Simulation summary

[GGA-PBE] CuCaP(112̄0) surface (space group P6₃/mmc), d_slab = 8.0 Å: ionization energy = 3.67 eV
[r²SCAN] SnGe₂N₄(010) surface (space group P2₁/m), d_slab = 4.8 Å: ionization energy = 6.08 eV
[vdW-DF-cx] WSTe, free-standing 2D crystal (remark: doubtful): ionization energy = 4.32 eV
[r²SCAN] Li₂HCl(112̄0) surface (space group R3̄m), d_slab = 15.0 Å: ionization energy = 5.76 eV
[r²SCAN] argutite (GeO₂), (110) slab, d_slab = 15.9 Å: ionization energy = 8.18 eV
[rSCAN] In2AlSb3 (space group I-4m2), (100) surface, 4.5 Å film: ionization energy = 5.12 eV
[GGA-PBE] ZnO(101̄0) surface, d_slab = 11.2 Å: ionization energy = 5.78 eV; vs experiment: ionisation energy 7.82 eV ((10-10) face)
[revPBE] TiHfN₂Cl₂ (space group P2₁/m), free-standing 2D crystal, 1 ML: ionization energy = 6.33 eV
[optB88-vdW] ordered In₀.₅Ga₀.₅Se (space group P6₃mc), free-standing 2D crystal, 3 layers thick (remark: doubtful): ionization energy = 5.36 eV
[PBE0] ordered Cd₀.₅Mg₀.₅Cl₂ (space group C2/m), free-standing 2D crystal, 5 layers thick: ionization energy = 9.21 eV
[GGA-PBE] ordered Rb₃P₀.₅As₀.₅(112̄0) surface (space group P6̄m2), d_slab = 12.2 Å: ionization energy = 1.15 eV
[WC] InGa4As5 (space group Imm2), (100) surface, 6.2 Å film: ionization energy = 5.05 eV
[GGA-PBE] Ge₂N₂O(110) surface (space group Imm2), d_slab = 11.8 Å: ionization energy = 6.82 eV
[HSE06@PBE] GaInSeTe(100) surface (space group C2), d_slab = 8.4 Å: ionization energy = 5.21 eV
[HSE06@PBE] GaP(110) surface, d_slab = 7.7 Å: ionization energy = 5.80 eV; vs experiment: ionisation energy 6.01 eV ((110) face)
[r²SCAN] HfO2 (space group P42/nmc), (100) surface, 10.7 Å film: ionization energy = 5.97 eV
[GGA-PBEsol] zircon (ZrSiO₄), (110) slab, d_slab = 4.7 Å: ionization energy = 7.81 eV
[r²SCAN] GaB₂As₃(100) surface (space group Imm2), d_slab = 7.2 Å: ionization energy = 5.25 eV
[r²SCAN] AlInGaN₃(100) surface (space group C2/m), d_slab = 15.0 Å: ionization energy = 6.73 eV
[r2SCAN+rVV10] ordered WS₁.₅Te₀.₅ (space group Pmn2₁), free-standing 2D crystal, 2 layers thick (remark: doubtful): ionization energy = 4.09 eV
[GGA-PBEsol] Ga₂NAs(112̄0) surface (space group P3m1), d_slab = 3.6 Å: ionization energy = 5.32 eV
[HSE] ZrGeTe4 (space group Cmc21), sheet, 1 layer: ionization energy = 5.10 eV
[MS2] InSbSe₃ (space group R3m), free-standing 2D crystal, 2 layers thick (remark: doubtful): ionization energy = 4.90 eV
[GGA-PBEsol] ordered Ga₀.₅Al₀.₅As(112̄0) surface (space group P3m1), d_slab = 4.0 Å: ionization energy = 5.56 eV